{"formula": "tetragonal Mn₂Sb", "sg": "P4/nmm, No. 129", "experiment": "formation enthalpy = -27 kJ/mol (give or take 0.015, at 298 K, by direct synthesis calorimetry)", "xc": "DFT-PBEsol", "remark": "not the ground state", "formation energy from the elements [eV atom⁻¹]": 0.14}